Simulation summary

Ca$_{3}$V$_{2}$O$_{8}$ (calcium vanadium oxide) [C2/c] by the RPA on the bulk modulus (on r2SCAN's orbitals) => bulk modulus by the RPA 109 GPa; vs measured: Ca3V2O8 (trigonal whitlockite-related, R3c): bulk modulus = 69 GPa (296 K, high-pressure synchrotron powder XRD)